Simulation summary

PET-OMAD-S (machine-learned potential) predicts that HfTaC₂ in P4/mmm has an average volume per atom of 11.5 Å^3/atom.
PET-OMat-S (machine-learned potential) predicts that Sn4S7Se in R3m has an average volume per atom of 24.7 Å^3/atom.
PET-OMat-S (machine-learned potential) predicts that marcasite iron disulfide (+3% biaxial strain in the (001) plane) has an average volume per atom of 14.2 Å^3/atom. In experiments on unstrained FeS2 (Pnnm), the volume is 13.61 Å³/atom (diffraction).
GFN1-xTB (tight binding) predicts that ordered Sn₀.₄Si₀.₆ in Cm has an average volume per atom of 25.8 Å^3/atom.
PBEsol gives PtPdSi₂ in Pmn2₁ (-0.5% uniaxial strain along [100]) an average volume per atom of 14.7 Å^3/atom.
PBE+U predicts that BaMnGe₃O₉ in P6̄c2 has an average volume per atom of 14.7 Å^3/atom.
PET-MAD-S 1.6 (machine-learned potential) predicts that ordered In₀.₇₅Ga₀.₂₅P₀.₅As₀.₅ in Cm (-2% biaxial strain in the (001) plane) has an average volume per atom of 25.1 Å^3/atom.
r2SCAN+D3(BJ) predicts that ordered W₀.₅Mo₀.₅S₀.₂₅Se₁.₇₅ in Pm (+4.5% biaxial strain in the (001) plane) has an average volume per atom of 21.6 Å^3/atom.
PBEsol predicts that wurtzite gallium phosphide has an average volume per atom of 20.6 Å^3/atom. In the lab, GaP (F-43m) shows a volume of 20.24 Å³/atom (diffraction).
PBE predicts that PbGe2Se3 in P-3m1 (+1.6% biaxial strain in the (0001) plane) has an average volume per atom of 25.5 Å^3/atom.
EAM (force field) gives CuZr in Cmcm (-3% biaxial strain in the (100) plane) (remark: doubtful: it relaxed to a cell whose proportions differ from the given one's by over 8%) an average volume per atom of 17.6 Å^3/atom.
PBEsol gives Ca3PBi in Pmm2 an average volume per atom of 33.5 Å^3/atom.